DFT results

Compound  Space group  Case  experiment  Method  Result
titanium orthosilicate (TiSiO4)  Pmma  biaxial ε∥ = +1.5%, (001) plane  -  GGA-PBE  lattice constant a 5.565 Å; lattice constant b 5.760 Å; lattice constant c 7.841 Å; density 1.849 g/cm³; mean distance to the nearest neighbour 1.691 Å; shortest distance from Si to its first shell of neighbours 1.635 Å
Nb2AsP  Imm2  -1.5% biaxial strain in the (001) plane  -  GGA-PBEsol  lattice constant a 3.304 Å; lattice constant b 3.352 Å; lattice constant c 11.63 Å; density 7.524 g/cm³; mean distance to the nearest neighbour 2.527 Å; shortest distance from P to its first shell of neighbours 2.507 Å
TiF2Br2  Cmmm  +0.8% biaxial strain in the (010) plane  -  PBE+D3(BJ)  lattice constant a 3.942 Å; lattice constant b 16.04 Å; lattice constant c 3.938 Å; density 3.277 g/cm³; mean distance to the nearest neighbour 2.142 Å; shortest distance from Ti to its first shell of neighbours 1.969 Å
Sn2GeSiO8  Cmmm  -3% uniaxial strain along [010]  -  GGA-PBEsol  lattice constant a 6.343 Å; lattice constant b 6.297 Å; lattice constant c 6.075 Å; density 6.380 g/cm³; mean distance to the nearest neighbour 1.854 Å; shortest distance from Si to its first shell of neighbours 1.776 Å
NaAlH4  I41/a  -  a = 5.024, c = 11.353 Å (scheelite type), density = 1.28 g/cm³ (tetragonal)  GGA-PBEsol  lattice constant a 4.917 Å; lattice constant c 10.75 Å; density 1.380 g/cm³; mean distance to the nearest neighbour 1.760 Å
Li2Fe3TeO8  P63mc  -  -  GGA-PBE  lattice constant a 5.956 Å; lattice constant c 9.884 Å; density 4.780 g/cm³; mean distance to the nearest neighbour 1.965 Å; shortest distance from Fe to its first shell of neighbours 1.958 Å; longest distance from Fe to its first shell of neighbours 2.124 Å
InGaAl2Sb4  P1  Cm order with 54% unlike pairs  -  r²SCAN  lattice constant a 4.427 Å; lattice constant b 7.668 Å; lattice constant c 7.674 Å; density 4.905 g/cm³; mean distance to the nearest neighbour 2.683 Å
PdAg3Au2Sn2  Pm  biaxial ε∥ = +1%, (010) plane  -  GGA-PBE  lattice constant a 5.224 Å; lattice constant b 4.744 Å; lattice constant c 6.131 Å; density 11.60 g/cm³; mean distance to the nearest neighbour 2.918 Å; shortest distance from Ag to its first shell of neighbours 2.918 Å
CuSn4  Ccce  biaxial ε∥ = +2%, (001) plane  -  GGA-PBE  lattice constant a 6.580 Å; lattice constant b 12.14 Å; lattice constant c 6.279 Å; density 7.132 g/cm³; mean distance to the nearest neighbour 2.800 Å; shortest distance from Sn to its first shell of neighbours 2.800 Å
ordered Zr0.5Ti0.5N  R-3m  biaxial ε∥ = +1%, (0001) plane  -  GGA-PBEsol  lattice constant a 3.139 Å; lattice constant c 15.04 Å; density 6.486 g/cm³; mean distance to the nearest neighbour 2.182 Å; shortest distance from Zr to its first shell of neighbours 2.250 Å; longest distance from Zr to its first shell of neighbours 2.250 Å
TiPtSi2  Pmn21  biaxial ε∥ = -1%, (100) plane  -  GGA-PBE  lattice constant a 4.091 Å; lattice constant b 5.601 Å; lattice constant c 5.059 Å; density 8.571 g/cm³; mean distance to the nearest neighbour 2.552 Å; shortest distance from Ti to its first shell of neighbours 2.599 Å
MnTe  P63/mmc  +1.5% biaxial strain in the (11-20) plane  unstrained MnTe (hexagonal alpha (NiAs type), P63/mmc): a = 4.148 Å (powder XRD refinement); unstrained MnTe (hexagonal, P63/mmc): density = 6 g/cm³ (298 K)  GGA-PBEsol  lattice constant a 4.023 Å; density 6.915 g/cm³; mean distance to the nearest neighbour 2.791 Å; shortest distance from Te to its first shell of neighbours 2.791 Å; longest distance from Te to its first shell of neighbours 2.815 Å; strain normal to the (11-20) plane -0.999 %
ZrPt3Si3Ge  Pm  at 4 GPa  -  GGA-PBEsol  lattice constant a 5.599 Å; lattice constant b 3.811 Å; lattice constant c 5.869 Å; density 11.26 g/cm³; mean distance to the nearest neighbour 2.471 Å; shortest distance from Ge to its first shell of neighbours 2.451 Å
Co2Fe2Ru2O9  P-3c1  -  -  PBE+U  lattice constant a 5.138 Å; lattice constant c 13.83 Å
V2ReOsO8  P21/m  -  -  PBE+U  lattice constant a 5.787 Å; lattice constant b 6.621 Å; lattice constant c 7.406 Å; β of the conventional cell 112.9 °
Hf2Zr3O10  R-3m  -  -  GGA-PBE  lattice constant a 3.606 Å; lattice constant c 44.17 Å; density 7.918 g/cm³; mean distance to the nearest neighbour 2.200 Å
In2Ga3AlSb6  Pmm2  biaxial ε∥ = +2.4%, (100) plane  -  GGA-PBEsol  lattice constant a 4.355 Å; lattice constant b 13.62 Å; lattice constant c 6.410 Å; density 5.226 g/cm³; mean distance to the nearest neighbour 2.713 Å; shortest distance from In to its first shell of neighbours 2.816 Å
Mg2ZnO3  P-3m1  biaxial ε∥ = -1%, (0001) plane  -  LDA  lattice constant a 2.933 Å; lattice constant c 7.263 Å; density 4.970 g/cm³; mean distance to the nearest neighbour 2.072 Å; shortest distance from O to its first shell of neighbours 2.062 Å; longest distance from O to its first shell of neighbours 2.105 Å
PbSbAsO6  P312  biaxial ε∥ = -1.2%, (0001) plane  -  GGA-PBEsol  lattice constant a 5.089 Å; lattice constant c 5.477 Å; density 6.756 g/cm³; mean distance to the nearest neighbour 1.956 Å; shortest distance from Sb to its first shell of neighbours 1.995 Å; longest distance from Sb to its first shell of neighbours 1.995 Å
B3AlN2P2  P3m1  -  -  r²SCAN  lattice constant a 3.033 Å; lattice constant c 10.19 Å; density 3.053 g/cm³; mean distance to the nearest neighbour 1.738 Å
Pb2Sn2S3Se  Pm  -  -  GGA-PBEsol  lattice constant a 7.192 Å; lattice constant b 4.151 Å; lattice constant c 7.202 Å; density 6.777 g/cm³; mean distance to the nearest neighbour 2.870 Å; β of the conventional cell 109.5 °
SrPbV2O6  Amm2  -  -  PBE+U  lattice constant a 3.828 Å; lattice constant b 7.606 Å; lattice constant c 9.611 Å
barium monogermanide (BaGe)  Cmcm  -  a = 5.062, b = 11.954, c = 4.301 Å (X-ray diffraction, on the paper's own axes)  GGA-PBEsol  lattice constant a 5.005 Å; lattice constant b 12.02 Å; lattice constant c 4.248 Å; density 5.459 g/cm³; mean distance to the nearest neighbour 3.013 Å; shortest distance from Ge to its first shell of neighbours 2.621 Å
Gd2SiMoO8  I-4  biaxial ε∥ = +1.5%, (001) plane  -  GGA-PBEsol  lattice constant a 5.141 Å; lattice constant c 10.92 Å; density 6.518 g/cm³; mean distance to the nearest neighbour 1.834 Å; shortest distance from O to its first shell of neighbours 1.678 Å; longest distance from O to its first shell of neighbours 1.785 Å